Computed values

At the LDA level, monoclinic ordered In0.75Ga0.25N (space group #6) ((001)-plane biaxial strain: +0.75%) shows an average volume per atom of 14 Å³/atom.

At the PBE level, rhombohedral Al4AsInSb4 (space group #160) shows an average volume per atom of 30 Å³/atom.

At the PBEsol level, monoclinic Fe3Ge5HfMn3Si (space group #3) ((100)-plane biaxial strain: -1.6%) shows an average volume per atom of 13 Å³/atom.

According to PBEsol, SnGeO4 (space group Cmmm) (-0.5% biaxial strain in the (001) plane) has an average volume per atom of 11 Å³/atom.

According to PBE, tetragonal manganese monosulfide (space group #119) ((001)-plane biaxial strain: -1%) has an average volume per atom of 21 Å³/atom. In experiments on unstrained MnS (F-43m), the volume is 21.95 Å³/atom (diffraction).

According to rigid-ion Morse (force field), trigonal ordered Mg0.25Zn0.75O (space group #156) ((11-20)-plane biaxial strain: +1%) has an average volume per atom of 12 Å³/atom.

According to PBE, LiCl (space group P63mc) has an average volume per atom of 21 Å³/atom. When LiCl (Fm-3m) is measured, the volume is 17.00 Å³/atom (diffraction).

At the PBE level, cubic Fe2Mg3Mn (space group #227) shows an average volume per atom of 16 Å³/atom.

According to r2SCAN+SOC, In2AuSb3 (space group P-3m1) has an average volume per atom of 27 Å³/atom.

At the Stillinger-Weber (force field) level, Hg4SeTe3 (space group R3m) shows an average volume per atom of 32 Å³/atom.

According to MACE-MPA-0+D3(BJ) (machine-learned potential), beta-tritin tetranitride has an average volume per atom of 17 Å³/atom.

At the PBEsol level, BeTi (space group Pm-3m) shows an average volume per atom of 12 Å³/atom.